Calculated properties

We ran HSE06 on orthorhombic tridymite (SiO2) [C222_1] ([001], [100] shear strain component = +3.6%) and found that its computed direct band gap is 7.410 eV, its strain-induced change in total energy is 1.596 meV atom⁻¹ and its τ is 0.942 GPa. Measurements on unstrained SiO2 (P42/mnm) find an optical gap of 8.75 eV (single crystal, 290 K, optical absorption threshold).